Calculated properties

Crystal  Space group  Method  Volume per atom [Å³/atom]  observed
Pd5PbBi  P4/mmm  MACE-MPA-0 (machine-learned potential)  19  -
CaTi2O4  Cmcm  r2SCAN  11  volume = 10.87 Å³/atom (diffraction)
Ti3VO8  Immm  PBEsol  10  -
TaRuCuPt3  R3m  PBEsol  15  -
2H-BaNiO3  -  HSE06  13  volume = 13.20 Å³/atom (diffraction)
MgFe3O4  Pm-3m  r2SCAN  10  -
Pt8CuAg3Ga4  Immm  PBEsol  15  -
KInBr3  R3  PET-OMAD-S+D3(BJ) (machine-learned potential)  33  -
Mo2IrPt5  Amm2  MACE-MPA-0 (machine-learned potential)  15  -
Ni2In2Bi  P3m1  MACE-MPA-0 (machine-learned potential)  20  -
HfZrTi2C2N2  C2/m  PBEsol  11  -
IrBiO4  P21/c  r2SCAN  13  -